* CsCl-type BaTe: TASK calculated widest gap near the Fermi level 2.085 eV, calculated gap between filled and empty levels 2.085 eV
* SrSc2Te4 (space group P2_1/m), neutral missing strontium atom, 28-atom cell: AM05 calculated widest gap near the Fermi level 0.251 eV, calculated gap between filled and empty levels 0.251 eV
* Ca3MnNiO6 (space group R-3c), Zn substituting for Mn, 1 in 4: r2SCAN+rVV10 (remark: not the ground state) calculated widest gap near the Fermi level 1.890 eV, calculated gap between filled and empty levels 0.078 eV
* ZnS (space group P3m1), magnesium dopant on a zinc site (site 5 of 8), 1 in 24: hybrid DFT (HSE06) calculated widest gap near the Fermi level 3.352 eV, calculated gap between filled and empty levels 3.352 eV [measured: undoped ZnS (phase not stated): band gap = 3.68 eV (300 K)]
* Rb2Mn3Se4 (space group Ibam), neutral missing manganese atom (site 2 of 2), 36-atom cell: hybrid DFT (HSE06) (remark: not the ground state) calculated widest gap near the Fermi level 2.177 eV, calculated gap between filled and empty levels 0.000 eV, net spin moment of the cell 53 μB, largest spin moment on one atom 4.474 μB
* FrRb3Se2 (space group P-4m2): DFT (r2SCAN) calculated widest gap near the Fermi level 1.856 eV, calculated gap between filled and empty levels 1.856 eV
* half-Heusler TiPtGe (space group F-43m): LDA+U+SOC calculated widest gap near the Fermi level 0.728 eV, calculated gap between filled and empty levels 0.728 eV
* chalcopyrite ZnGeP2, palladium dopant on a zinc site, 1 in 8: DFT (PBEsol) calculated widest gap near the Fermi level 0.740 eV, calculated gap between filled and empty levels 0.000 eV [measured: undoped ZnGeP2 (I-42d): band gap = 2.2 eV]
* rhombohedral La2MnNiO6 (space group R-3), magnesium dopant on a nickel site, 1 in 4: DD-r2SCANH calculated widest gap near the Fermi level 2.466 eV, calculated gap between filled and empty levels 2.466 eV, net spin moment of the cell 18 μB, largest spin moment on one atom 2.831 μB [measured: undoped La2MnNiO6 (P21/c): band gap = 1.4 eV]
* AsS2 (space group P2_1), germanium dopant on a sulfur site (site 1 of 8), 1 in 16: HSE06+D3 calculated widest gap near the Fermi level 1.426 eV, calculated gap between filled and empty levels 1.426 eV
* Mg2SiO4 (space group I41/amd): PBE0 calculated widest gap near the Fermi level 7.770 eV, calculated gap between filled and empty levels 7.770 eV [measured: Mg2SiO4 (forsterite, Pnma): band gap = 8.7 eV (300 K, normal-incidence specular reflectance)]
* In2GaAl3As6 (space group P1): evGW0@r2SCAN calculated widest gap near the Fermi level 1.566 eV, calculated gap between filled and empty levels 1.566 eV
* Cu2CdSiS4 (space group Pmn21), Ca substituting for Cu, 1 in 8: r2SCAN+rVV10 calculated widest gap near the Fermi level 1.166 eV, calculated gap between filled and empty levels 0.000 eV [measured: undoped Cu2CdSiS4 (orthorhombic, Pmn21): band gap = 2.45 eV]
* Ga6TeSe5 (space group P3m1), neutral Se vacancy (site 3 of 5), 36-atom cell: r2SCAN+D3(BJ) calculated widest gap near the Fermi level 0.359 eV, calculated gap between filled and empty levels 0.359 eV
* Si2N2O (space group Cmc21): evGW0@r2SCAN calculated widest gap near the Fermi level 7.368 eV, calculated gap between filled and empty levels 7.368 eV
* ZnTiNb2O8 (space group P2), neutral titanium-on-niobium antisite defect (6-fold site), 24-atom cell: hybrid DFT (HSE06) calculated widest gap near the Fermi level 2.045 eV, calculated gap between filled and empty levels 2.004 eV, net spin moment of the cell 1 μB, largest spin moment on one atom 0.425 μB
* pyrochlore La2Zr2O7, titanium dopant on a lanthanum site, 1 in 8: hybrid DFT (HSE06) calculated widest gap near the Fermi level 2.756 eV, calculated gap between filled and empty levels 2.756 eV, net spin moment of the cell 1 μB, largest spin moment on one atom 0.729 μB
* Ca2WO5 (space group C2), scandium dopant on a calcium site, 1 in 8: DFT (r2SCAN) (remark: doubtful) calculated widest gap near the Fermi level 2.996 eV
* ZrO2 (space group P4_2/nmc), silver dopant on a zirconium site, 12.5% Ag: GW (G₀W₀@HSE06) calculated widest gap near the Fermi level 3.080 eV, calculated gap between filled and empty levels 1.775 eV [measured: undoped ZrO2 (tetragonal, P42/nmc): band gap = 5.8 eV]
* Sr2CoZnO2Se2 (space group Cm): DFT (r2SCAN) calculated widest gap near the Fermi level 1.326 eV, calculated gap between filled and empty levels 1.326 eV
* ordered CaSn0.75Ge0.25N2 (space group R-3m), antimony dopant on a tin site, 1 in 6: DFT (LDA) calculated widest gap near the Fermi level 1.090 eV, calculated gap between filled and empty levels 0.000 eV
* pilsenite (Bi4Te3), antimony dopant on a bismuth site (6-fold site), 25% Sb: PBE0 (remark: doubtful) calculated widest gap near the Fermi level 0.820 eV, calculated gap between filled and empty levels 0.820 eV
* tetragonal SrTiO3 (space group I4/mcm), sodium dopant on a titanium site, 1 in 8: hybrid DFT (HSE06) calculated widest gap near the Fermi level 2.577 eV, calculated gap between filled and empty levels 0.000 eV, net spin moment of the cell 3 μB, largest spin moment on one atom 0.368 μB [measured: undoped SrTiO3 (perovskite, I4/mcm): band gap = 3.22 eV (single crystal, 8 K, photoluminescence)]
* Sn2BiSb3Te8 (space group Cm): DD-RSH-CAM calculated widest gap near the Fermi level 0.422 eV, calculated gap between filled and empty levels 0.422 eV